Calculated properties

When Fe2O3 (R-3c) is measured, the formation enthalpy is -830.5 kJ/mol (hematite, 298 K). Within r2SCAN+rVV10, α-diiron trioxide (R-3c) is found to have a ΔHf of -1.7 eV atom⁻¹. Al2Os (I4/mmm) was studied in PET-OMat (a learned potential that was trained on PBE), at its own relaxed structure and not DFT's, where its ΔHf equals -0.6 eV atom⁻¹. Measurements on Ca (Fm-3m) find a bulk modulus of 16.8 GPa (compressibility). Within r2SCAN+D3, fcc Ca (Fm-3m) is found to have an incompressibility of 18 GPa. Within RPBE, K6Yb3P5S20 (C2/c) is found to have a cell length a of 28.394 angstrom, a lattice parameter b of 13.208 angstrom, a lattice parameter c of 26.388 angstrom and a β angle of 118.21 deg. Measurements on MnCO3 (R-3c) find a bulk modulus of 108 GPa (compression equation of state). rhodochrosite (MnCO3) (R-3c) was studied in r2SCAN0, Reuss's bound, as under hydrostatic pressure, where its incompressibility equals 112 GPa. Experimentally, AuGa2 (Fm-3m) has a volume of 18.57 Å³/atom (diffraction). Within MS2, AuGa2 (Fm-3m) is found to have a volume of 19 Å3/atom. As measured, FeAl (Pm-3m) has a formation enthalpy of -12.2 kcal/mol (B2). Within DFT-LDA, iron monoaluminide (Pm-3m) is found to have a ΔHf of -0.3 eV atom⁻¹. As measured, ZnSb (Pbca) has a volume of 24.41 Å³/atom (diffraction). orthorhombic zinc monoantimonide was studied in r2SCANh, where its volume equals 24 Å3/atom. In experiments on Co2FeGe (Fm-3m), the ordered moment is 2.56 μB (for Fe, 5 K, powder neutron diffraction). Within OFR2, Heusler Co2FeGe (Fm-3m) is found to have a spin magnetic moment μS on the cobalt atom of 1.47 Bohr magnetons and a spin magnetic moment μS on the iron atom of 2.96 Bohr magnetons. Sn2K2S5 (C2/c) was studied in GGA-PBEsol, where its volume equals 26 Å3/atom. Measurements on Ni3P (I-4) find a bulk modulus of 195 GPa (schreibersite, 298 K, isothermal, third-order Birch-Murnaghan fit, powder and single-crystal data, synchrotron XRD compression). Within RPBE, nickelphosphide (trinickel phosphide) is found to have an incompressibility of 186 GPa. When LuRh2 (Fd-3m) is measured, the volume is 16.99 Å³/atom (diffraction). C15 LuRh2 (Fd-3m) was studied in GGA-PBE, where its volume equals 17 Å3/atom.